Crystal  Symmetry  System  Functional  Remark  Magnetic moment per atom [μB/atom]  lab value
pyrochlore Lu2V2O7  Fd-3m  +2.4% uniaxial strain along [110]  BLYP  -  0.2  unstrained Lu2V2O7 (pyrochlore, Fd-3m): saturation moment per atom 0.169 μB (4.2 K)
Co1 Mo6 Ru1  Pm3̄  -  DFT (PBEsol)  -  0.1  -
V2SSeTe2  P3m1  -  hybrid DFT (HSE06)  -  0.4  -
Al3 Mn1 Rh2  P4/mmm  +0.75% biaxial strain parallel to (001)  DFT (LDA)  -  0.2  -
CaCrMnP2  I-4m2  -  vdW-DF2  -  0.6  -
Co1 Cu10 Ni1  I4/mmm  using the Ir₁₀CoNi cell parameters  DFT (r2SCAN)  -  0.2  -
Al1 Co4 La1  Cmmm  -  DFT (PBEsol)  -  0.7  -
Ag1 Mn1 O2  C2/m  +2% biaxial strain parallel to (100)  HISS  not the ground state  1.0  -
CdI2-type VI2  P-3m1  -1.5% uniaxial strain along [1-100]  rVV10  -  1.0  -
Cu2 Fe1 Pd1  P4mm  uniaxial [100] strain of -2%  DFT (LDA)  -  0.7  -
Cr1 F6 Ge1 In1  P3  uniaxial [112̄0] strain of +0.75%  hybrid DFT (HSE06)  -  0.3  -
I6 V1 Zr1  P3̄1m  -  PBEsol+SOC  not the ground state  0.4  -
As1 Ba1 Fe1 O6  P312  -  PBEsol+U  not the ground state  0.3  -
Al1 Ti1  Fd3̄m  -  r2SCAN+SOC  -  0.7  -
Ag1 In1 Mn1 S3  P1  +1% biaxial strain parallel to (001)  DFT (r2SCAN)  -  0.0  -
C2 N2 Ni1 S1 Se1  Cm  -  DFT (LDA)  -  0.3  -
Ir1 Ni7  Fm3̄m  -  DFT (PBEsol)  -  0.5  -
Te2 V1  P6₃mc  -  r2SCAN+D3(BJ)  -  0.4  -
CrNi5  Cmmm  -  HSEsol  doubtful: the cell isn't fully relaxed  1.2  -
CuAu-I-type MnPd  -  uniaxial [001] strain of +3%  v2-sregTM  -  0.0  -
Fe3 Rh2  I4/mmm  -  hybrid DFT (HSE06)  -  2.4  Fe0.6Rh0.4 (alloy): saturation moment per atom 2.26 μB (0 K)
TiPtAl2  Fm-3m  -  DFT (PBEsol)  -  0.5  -
As1 Mn1 S4  C2/m  -  r2SCAN+rVV10  -  0.4  -
F2 Mn2 O1 Se2 Sr2  I4/mmm  pressure: 12 GPa  PBEsol+SOC  -  1.0  -
Ba1 Eu4 Y1  P4/mmm  -  DFT (PBEsol)  -  5.0  -
Co3Ni5  P2/m  -  DFT (r2SCAN)  -  1.2  -
Mn1 Sn1  P2₁3  -  AM05  -  1.5  -
Br4 Fe1 Li1  I4̄  -  HISS  -  0.8  -
VF4  P21/c  -  rVV10  -  0.2  -
Ga1 Ge1 Mn1  P4/nmm  sheared by +2.25% between the [110] and [001] axes  optB88-vdW  -  0.6  unstrained Ga1 Ge1 Mn1 (P4/nmm): saturation moment per atom 0.5533 μB (4.2 K, saturation magnetization)
Cu1 Ta2 V1  P4₂/mmc  -  hybrid DFT (HSE06)  -  0.6  -
Cr10 Re1 W1  C2/m  -  DFT (PBEsol)  doubtful: it relaxed to a cell whose proportions differ from the given one's by over 8%  0.0  -